[GGA-PBE] hexagonal WTiSi2 (P-6m2, No. 187): volume = 15.0 Å³ per atom
[GGA-PBEsol] orthorhombic Ti2HfCN2 (Imm2, No. 44), +0.5% uniaxial strain along [100]: volume = 10.3 Å³ per atom
[rev-vdW-DF2] orthorhombic SnGeTe4 (Cmc2_1, No. 36), +1.5% biaxial strain in the (010) plane: longest distance from Sn to its first shell of neighbours = 3.087 Å
[MACE-MPA-0 (machine-learned potential)] monoclinic MgHgZn2O4 (Pm, No. 6): volume = 13.7 Å³ per atom
[GGA-PBEsol] tetragonal CdZnS2 (P-4m2, No. 115), -1% uniaxial strain along [110]: volume = 21.6 Å³ per atom
[GGA-PBEsol] monoclinic Hf3Zr3O2 (C2, No. 5), +2% biaxial strain in the (001) plane (remark: doubtful): shortest distance from O to its first shell of neighbours = 2.231 Å
[LDA] delta-HAlO2 (Pmn2_1, No. 31): calculated band gap = 5.96 eV
[GGA-PBEsol] tetragonal Ba2TiSnO6 (P4/mmm, No. 123), +0.75% uniaxial strain along [100]: energy relative to the unstrained cell = 0.502 meV/atom, uniaxial stress, positive in tension = 1.770 GPa
[GGA-PBEsol] hexagonal NbP (P-6m2, No. 187), at 2.5 GPa: lattice constant a = 3.272 Å, lattice constant c = 3.315 Å, density = 6.692 g/cm³, mean distance to the nearest neighbour = 2.513 Å, mean distance from the Nb site to its 6 nearest neighbours = 2.513 Å; vs expt.: NbP (tetragonal, I41md) at ambient pressure: density 6.5 g/cm³ (298 K)
[LDA] SnSi4C5 (I-4m2) (remark: doubtful): hole mass (harmonic mean over directions) = 0.531 m_e
[GGA-PBEsol] Si2GeO6 (C222), -1.5% biaxial strain in the (100) plane: lattice constant a = 5.250 Å, lattice constant b = 8.947 Å, lattice constant c = 5.610 Å, density = 2.833 g/cm³, mean distance to the nearest neighbour = 1.636 Å, strain normal to the (100) plane = 1.504 %
[AM05] monoclinic FeTaO4 (P2_1/c, No. 14), +2.4% uniaxial strain along [100]: magnetic moment = 0.00 μB per atom
[GGA-PBE] orthorhombic In3Al2As2Sb3 (Imm2, No. 44), -2.25% biaxial strain in the (001) plane: lattice constant a = 4.343 Å, lattice constant b = 4.346 Å, lattice constant c = 32.03 Å, density = 5.019 g/cm³, mean distance to the nearest neighbour = 2.660 Å, shortest distance from As to its first shell of neighbours = 2.536 Å
[rev-vdW-DF2] hexagonal WReS4 (P-6m2, No. 187): volume = 17.8 Å³ per atom
[LDA] tetragonal HfTiO4 (I-4m2, No. 119), +1.5% biaxial strain in the (110) plane: strain normal to the (110) plane = -1.815 %
[LAK] monoclinic GaAlAsSb (Pm, No. 6): electron effective mass = 0.10 electron masses
[GFN1-xTB (tight binding)] orthorhombic ZrTi3O8 (Immm, No. 71), -1% biaxial strain in the (001) plane: hole mass (harmonic mean over directions) = 0.878 m_e, energy relative to the unstrained cell = 2.529 meV/atom, mean in-plane stress, positive in tension = -4.281 GPa
[PBE+D3(BJ)] GaSe (P-6m2): elastic constant C33 = 34.49 GPa, elastic constant C44 = 10.61 GPa; vs expt.: C33 34 GPa (295 K, ultrasound), C44 10.4 GPa (Brillouin scattering by Chiang et al.)
[LDA] tetragonal MnFe2Al (I4/mmm, No. 139), at 12 GPa: magnetic moment = 0.00 μB per atom; vs expt.: MnFe2Al (Fm-3m) at ambient pressure: saturation moment per atom 0.33 μB (spontaneous magnetisation)
[GGA-PBEsol] rhombohedral TaNbMn2Ru4 (R-3m, No. 166): magnetic moment = 1.02 μB per atom
[GFN1-xTB (tight binding)] tetragonal InGa2AlAs4 (P-4m2, No. 115), -3.6% uniaxial strain along [100] (remark: without LO-TO splitting): highest zone-center phonon = 343 cm⁻¹
[GGA-PBE] HfTiV2O8 (Cmm2), -1.2% uniaxial strain along [100]: lattice constant a = 6.447 Å, lattice constant b = 6.656 Å, lattice constant c = 6.088 Å, density = 5.800 g/cm³, mean distance to the nearest neighbour = 1.888 Å, shortest distance from V to its first shell of neighbours = 1.790 Å
[MACE-MPA-0 (machine-learned potential)] rock-salt NaF (Fm-3m): volume = 13.3 Å³ per atom; vs expt.: volume 12.49 Å³/atom (341 K, diffraction)
[GGA-PBEsol] double perovskite MgLa2TiO6, -0.8% uniaxial strain along [100]: longest distance from La to its first shell of neighbours = 2.769 Å, mean transverse strain = 0.272 %
[RPBE] orthorhombic MoO3 (Pna2_1, No. 33), +0.75% shear strain between [001] and [010]: calculated band gap = 1.38 eV; vs expt.: unstrained MoO3 (Pnma): optical gap 3.05 eV
[GGA-PBE] trigonal In2AlN3 (P3m1, No. 156): volume = 14.2 Å³ per atom
[GGA-PBE] monoclinic Ba2Bi2O2Se3 (C2/m, No. 12) (remark: doubtful): hole mass (harmonic mean over directions) = 0.527 m_e
[HSE06] Co3Al2GeO8 (Imm2): largest spin moment on one atom = 2.507 μB
[RPBE] trigonal Rb5Hg3 (P3m1, No. 156), on the lattice of Rb5Ag3: density of states within about 0.2 eV of the Fermi level = 0.641 states/eV per atom
[GGA-PBE] rhombohedral CdZn2Ga2O6 (R3m, No. 160): electron effective mass = 0.15 electron masses
[GGA-PBE] high-temperature clinoenstatite (MgSiO3) (C2/c, No. 15), +2% uniaxial strain along [001]: volume = 11.4 Å³ per atom; vs expt.: unstrained MgSiO3 (Pbca): volume 10.39 Å³/atom (diffraction)
[GGA-PBEsol] orthorhombic SnGeSiN4 (I2_12_12_1, No. 24) (remark: doubtful): formation energy = -0.37 eV per atom